First-principles data

Calculations on orthorhombic CrB with CHGNet 0.3.0 (machine-learned potential) yield a cell volume per atom of 8.3 Å³/atom. As measured, it has a volume of 8.50 Å³/atom (diffraction).